Calculated properties

Within PET-OMat-S (machine-learned potential), Be2S3Se3Zn4 (space group #8) is found to have a shear modulus (Hill average) of 35.64 GPa, a Young's modulus (Hill average) of 90.83 GPa, a Poisson's ratio (Hill average) of 0.274, a longitudinal speed of sound in a polycrystal of 5.166 km/s, a transverse speed of sound in a polycrystal of 2.881 km/s and an elastic Debye temperature of 353.4 K.

Within MACE-MPA-0 (machine-learned potential), Zn3InAl6 intermetallic (space group #1) is found to have a shear modulus (Hill average) of 11.66 GPa, a Young's modulus (Hill average) of 32.89 GPa, a highest zone-centre vibration of the computed cell of 278.9 cm⁻¹, a Poisson's ratio (Hill average) of 0.410, a longitudinal speed of sound in a polycrystal of 4.119 km/s and a transverse speed of sound in a polycrystal of 1.608 km/s.

Within PBE+D3(BJ), CdCl6Ge (space group #146) is found to have a shear modulus (Hill average) of 7.29 GPa, a Young's modulus (Hill average) of 18.86 GPa, an elastic constant C11 of 38.90 GPa, an elastic constant C12 of 20.15 GPa and an elastic constant C13 of 4.03 GPa.

Within PET-OMAD-S+D3(BJ) (machine-learned potential), Cl2INa3 (space group #164) is found to have a shear modulus (Hill average) of 15.25 GPa, a Young's modulus (Hill average) of 38.32 GPa, an elastic constant C11 of 46.12 GPa, an elastic constant C12 of 15.18 GPa, an elastic constant C13 of 18.66 GPa and an elastic constant C33 of 38.68 GPa.

Within PET-OMAD-S (machine-learned potential), MgAlInS4 (magnesium aluminum indium sulfide) (space group #74) is found to have a shear modulus (Hill average) of 26.23 GPa, a Young's modulus (Hill average) of 70.28 GPa, a highest zone-centre vibration of the computed cell of 376.0 cm⁻¹ and an energy of mixing from MgIn2S4 and MgAl2S4 in the Fd-3m structure of 14.57 meV/atom.

In4Al3GaP4As4 (space group P1) was studied in PET-OMat-S (machine-learned potential), where its shear modulus (Hill average) equals 34.59 GPa, its Young's modulus (Hill average) equals 87.54 GPa, its highest zone-centre vibration of the computed cell equals 392.3 cm⁻¹, its energy of mixing from InGaPAs and InAlPAs in the I212121 structure equals 0.370 meV/atom, its Poisson's ratio (Hill average) equals 0.266 and its Vickers hardness (empirical estimate) equals 5.222 GPa.

Within PET-OMat-S+D3(BJ) (machine-learned potential), Cd2STe (space group #115) is found to have a shear modulus (Hill average) of 13.24 GPa, a Young's modulus (Hill average) of 36.37 GPa, an elastic constant C11 of 74.15 GPa, an elastic constant C12 of 30.47 GPa, an elastic constant C13 of 41.28 GPa and an elastic constant C33 of 57.63 GPa.

Within r²SCAN, ThSiO4 (space group I41/amd) is found to have a shear modulus (Hill average) of 60.45 GPa, a Young's modulus (Hill average) of 162.8 GPa, an elastic constant C11 of 315.7 GPa, an elastic constant C12 of 48.66 GPa, an elastic constant C13 of 126.3 GPa and an elastic constant C33 of 402.2 GPa.

Mn2CoNi intermetallic (space group #123) was studied in MACE-MPA-0 (machine-learned potential), where its shear modulus (Hill average) equals 82.79 GPa, its Young's modulus (Hill average) equals 212.1 GPa, its elastic constant C11 equals 215.5 GPa, its elastic constant C12 equals 142.9 GPa, its elastic constant C13 equals 125.8 GPa and its elastic constant C33 equals 231.1 GPa.

PtS2Se2Zr (space group #6) was studied in PBE+D3(BJ), where its shear modulus (Hill average) equals 25.25 GPa, its Young's modulus (Hill average) equals 63.32 GPa and its Poisson's ratio (Hill average) equals 0.254.

Within PET-MAD-S 1.6 (machine-learned potential), Ga3Al3Sb3BiAs2 (space group Cm) is found to have a shear modulus (Hill average) of 31.41 GPa, a Young's modulus (Hill average) of 78.95 GPa, a highest zone-centre vibration of the computed cell of 326.3 cm⁻¹ and an energy of mixing from GaAlSbBi and GaAlSbAs in the R3m structure of 1.121 meV/atom.

Al3InN4 (space group P-43m) was studied in r²SCAN, where its shear modulus (Hill average) equals 104.9 GPa, its Young's modulus (Hill average) equals 265.9 GPa, its energy of mixing from InN and AlN in the F-43m structure equals 59.26 meV/atom, its Poisson's ratio (Hill average) equals 0.267, its Vickers hardness (empirical estimate) equals 15.84 GPa and its longitudinal speed of sound in a polycrystal equals 8.551 km/s.

Within SevenNet-l3i5 (machine-learned potential), TiV3Pd4Si4 (titanium vanadium palladium silicide) (space group #6) is found to have a shear modulus (Hill average) of 53.66 GPa, a Young's modulus (Hill average) of 146.2 GPa, a highest zone-centre vibration of the computed cell of 407.3 cm⁻¹, a Poisson's ratio (Hill average) of 0.362, a longitudinal speed of sound in a polycrystal of 5.907 km/s and a transverse speed of sound in a polycrystal of 2.744 km/s.

Within MACE-MPA-0 (machine-learned potential), Ge2Si2Sn (space group #8) is found to have a shear modulus (Hill average) of 31.86 GPa, a Young's modulus (Hill average) of 82.45 GPa, a Poisson's ratio (Hill average) of 0.294, a Vickers hardness (empirical estimate) of 4.811 GPa, a longitudinal speed of sound in a polycrystal of 4.965 km/s and a transverse speed of sound in a polycrystal of 2.683 km/s.

CdHgZnTe3 (cadmium mercury zinc telluride) (space group #44) was studied in GGA-PBEsol, where its shear modulus (Hill average) equals 16.44 GPa, its Young's modulus (Hill average) equals 43.91 GPa, its Poisson's ratio (Hill average) equals 0.335, its longitudinal speed of sound in a polycrystal equals 3.180 km/s and its transverse speed of sound in a polycrystal equals 1.584 km/s.

Within rigid-ion Morse (force field), alpha-cristobalite silicon dioxide is found to have a shear modulus (Hill average) of 38.96 GPa, a Young's modulus (Hill average) of 66.47 GPa, an elastic constant C11 of 61.25 GPa, an elastic constant C12 of 8.71 GPa, an elastic constant C13 of -4.91 GPa and an elastic constant C33 of 40.70 GPa. As measured, it has a shear modulus of 39.1 GPa (α-cristobalite, 298 K, isotropic average), a Young's modulus of 65.2 GPa (low cristobalite), a C11 of 59.4 GPa (single crystal, Brillouin scattering), a C12 of 3.8 GPa (Brillouin scattering), a C13 of -4.4 GPa (Brillouin scattering) and a C33 of 42.4 GPa (single crystal, Brillouin scattering).

Within GGA-PBEsol, CuAu-ordered InGaP2 (space group P-4m2) is found to have a shear modulus (Hill average) of 40.48 GPa, a Young's modulus (Hill average) of 102.9 GPa, an energy of mixing from InP and GaP in the F-43m structure of 24.39 meV/atom, a Poisson's ratio (Hill average) of 0.271, a longitudinal speed of sound in a polycrystal of 5.334 km/s and a transverse speed of sound in a polycrystal of 2.992 km/s.

Within PET-OMat-S (machine-learned potential), HfTa2NbC4 (space group C2/m) is found to have a shear modulus (Hill average) of 181.7 GPa, a Young's modulus (Hill average) of 449.4 GPa, a Poisson's ratio (Hill average) of 0.237, a longitudinal speed of sound in a polycrystal of 6.563 km/s, a transverse speed of sound in a polycrystal of 3.855 km/s and an elastic Debye temperature of 562.5 K.

In3AlGa2Sb6 (indium aluminum gallium antimonide) (space group #5) was studied in PET-OMAD-S (machine-learned potential), where its shear modulus (Hill average) equals 23.01 GPa, its Young's modulus (Hill average) equals 58.68 GPa, its highest zone-centre vibration of the computed cell equals 292.1 cm⁻¹, its energy of mixing from InGaSb2 and InAlSb2 in the P-4m2 structure equals 0.652 meV/atom, its Poisson's ratio (Hill average) equals 0.275 and its Vickers hardness (empirical estimate) equals 3.475 GPa.

Within PET-MAD-S 1.6+D3(BJ) (machine-learned potential), BrCl5Cs2Ti (space group #107) is found to have a shear modulus (Hill average) of 7.74 GPa, a Young's modulus (Hill average) of 19.80 GPa, an elastic constant C11 of 26.66 GPa, an elastic constant C12 of 5.99 GPa, an elastic constant C13 of 11.87 GPa and an elastic constant C33 of 21.24 GPa.

Mn2V2O7 (space group C2/m) was studied in DFT-LDA, where its shear modulus (Hill average) equals 47.46 GPa, its Young's modulus (Hill average) equals 128.1 GPa, its largest spin moment on one atom equals 3.518 μB, its Poisson's ratio (Hill average) equals 0.349, its longitudinal speed of sound in a polycrystal equals 6.951 km/s and its transverse speed of sound in a polycrystal equals 3.346 km/s. When Mn2V2O7 (alpha, triclinic, P-1) is measured, the ordered moment is 5.19 μB (single crystal, for Mn, 4 K, single-crystal neutron diffraction refinement).

Within rigid-ion Morse (force field), BaSrZr2O6 (space group I-42m) is found to have a shear modulus (Hill average) of 97.78 GPa, a Young's modulus (Hill average) of 243.3 GPa, an elastic constant C11 of 252.8 GPa, an elastic constant C12 of 99.74 GPa, an elastic constant C13 of 87.91 GPa and an elastic constant C33 of 387.3 GPa.

Within MACE-MPA-0 (machine-learned potential), ZrV2Si6 (zirconium vanadium silicide) (space group #21) is found to have a shear modulus (Hill average) of 118.0 GPa, a Young's modulus (Hill average) of 287.4 GPa, a highest zone-centre vibration of the computed cell of 400.1 cm⁻¹, a Poisson's ratio (Hill average) of 0.218, a longitudinal speed of sound in a polycrystal of 8.253 km/s and a transverse speed of sound in a polycrystal of 4.957 km/s.

CsK3Cl4 (space group Pm-3m) was studied in PET-MAD-S 1.6 (machine-learned potential), where its shear modulus (Hill average) equals 9.68 GPa, its Young's modulus (Hill average) equals 24.33 GPa, its highest zone-centre vibration of the computed cell equals 178.9 cm⁻¹, its energy of mixing from KCl and CsCl in the Fm-3m structure equals 43.41 meV/atom, its Poisson's ratio (Hill average) equals 0.257 and its longitudinal speed of sound in a polycrystal equals 3.560 km/s.